Task: estimate the LDA (VWN) result for InAgSe (P4/mmm) (at 15 GPa).
Answer: density of states within about 0.2 eV of the Fermi level 0.346 states/eV per atom and mean Fermi velocity 8.248 10⁵ m/s

Task: estimate the GFN1-xTB (tight binding) result for In3Ga2N4As (Imm2).
Answer: bulk modulus 78 GPa

Task: estimate the EAM (force field) result for NiCu5Al2 (R-3m) (-1% biaxial strain in the (11-20) plane).
Answer: energy relative to the unstrained cell 1.720 meV/atom and mean in-plane stress, positive in tension -2.153 GPa

Task: estimate the PBEsol+U result for ilmenite-type MnNiO3 (+1.6% biaxial strain parallel to (0001)).
Answer: net moment 0.2 μB per atom
When unstrained MnNiO3 (R-3) is measured, the saturation moment per atom is 0.152 μB (0 K).

Q: What does DFT (PBE) give for SnSi3 (P3m1, #156)?
A: The volume is 24 Å³ per atom.

Q: What does DFT (LDA) give for Hf3S4Se2 (P-3m1, #164) (+1% biaxial strain parallel to (0001))?
A: The volume is 22 Å³ per atom.

Task: estimate the DFT (PBEsol) result for Ta2NbWO8 (Imm2) (-0.8% biaxial strain in the (001) plane).
Answer: lattice constant a 6.897 Å, lattice constant b 6.900 Å, lattice constant c 5.773 Å, density 9.266 g/cm³, mean distance to the nearest neighbour 1.984 Å and shortest distance from O to its first shell of neighbours 1.949 Å

Q: What does HSE06@PBE give for alpha-PbO2-type tin dioxide (Pbcn, #60)?
A: The computed band gap is 3.3 eV.
When SnO2 (Pbcn) is measured, the band gap is 3.74 eV (film, optical transmission).

Task: estimate the DFT (PBEsol) result for HfTi3Si4 (P21/m, #11).
Answer: energy of formation -0.9 eV per atom

Task: estimate the DFT (LDA) result for CuPt-ordered InGaSb2 (+2% (0001) biaxial strain, out-of-plane dimension fixed).
Answer: energy relative to the unstrained cell 8.712 meV/atom and mean in-plane stress, positive in tension 2.148 GPa

Task: estimate the PET-MAD-S 1.6 (machine-learned potential) result for Li2HgSn (F-43m, #216) (remark: without LO-TO splitting).
Answer: top optical phonon 278 cm⁻¹

Task: estimate the PET-OMat-S (machine-learned potential) result for Hg2SSe (P3m1) (-1% uniaxial strain along [0001]).
Answer: volume 29 Å³ per atom

Q: What does vdW-DF2 give for elpasolite cesium sodium scandium chloride?
A: The shear modulus (Hill average) is 13.86 GPa, the Young's modulus (Hill average) is 35.20 GPa, the elastic constant C11 is 46.80 GPa, the elastic constant C12 is 14.83 GPa and the elastic constant C44 is 12.60 GPa.

Task: estimate the DFT (LDA) result for LaScO3 (P3m1).
Answer: mean electron mass 0.94 electron masses

Task: estimate the DFT (r2SCAN) result for Cd4SeTe3 (Cm, #8) (+1.2% biaxial strain parallel to (100)).
Answer: hole mass (harmonic mean over directions) 0.224 m_e, energy relative to the unstrained cell 1.915 meV/atom and mean in-plane stress, positive in tension 0.870 GPa

Q: What does MACE-MPA-0 (machine-learned potential) give for a sheet of MoReS4 (-1.6% biaxial strain in its plane)?
A: The energy relative to the unstrained cell is 9.982 meV/atom and the mean in-plane stress, positive in tension is -3.393 N/m.